Ga3P2N (space group Cc), -1.6% [010] uniaxial strain / SevenNet-l3i5 (machine-learned potential) / atomic volume 17.2 Å3/atom
InLiO (space group P4/mmm), +1.5% biaxial strain in the (001) plane / MACE-MPA-0 (machine-learned potential) / atomic volume 14.0 Å3/atom
NiAg2In (space group P3m1), at 8 GPa / r2SCAN meta-GGA / atomic volume 15.8 Å3/atom
nitratine (NaNO3) (space group R-3c), at 2 GPa / GGA-PBEsol / lowest optical-branch frequency at the BZ center (negative for an imaginary mode) 51.74 cm⁻¹
Sc3In2Ga3 (space group P-6m2), +2% uniaxial strain along [0001] / revPBE / DOS near EF (about ±0.2 eV) 0.829 states/eV per atom
Sn3HfZr2O9 (space group Cmmm) / DFT-LDA (remark: doubtful: it includes the strain energy of another functional's geometry) / heat of formation -2.73 eV per atom
R8 germanium, (11-20) biaxial strain, ε = -1.5% / Tersoff (force field) / atomic volume 20.3 Å3/atom [observed: unstrained Ge (Fd-3m): volume 22.63 Å³/atom (diffraction)]
ordered CdSe0.25Te0.75 (space group Cm), ordered Cm structure with 46% unlike-atom pairs / bond-order (force field) / atomic volume 32.3 Å3/atom
Au9Ag2CuIn3 (space group P3m1), at 8 GPa / GGA-PBE / relative change in volume ΔV/V0 -6.987 %
CrNbN2 (space group R-3m), at 15 GPa / SevenNet-l3i5 (machine-learned potential) / atomic volume 9.2 Å3/atom
Al2Ga3N3P2 (space group R3m) / rev-vdW-DF2 / density 4.121 g/cm³ / average nearest-neighbor distance 2.013 Å / unit-cell edge length a 3.454 Å / cell length c 42.96 Å / mean radius of the first coordination shell around the phosphorus site 2.256 Å
BiGaO3 (space group R-3c) / GGA-PBE / atomic volume 12.1 Å3/atom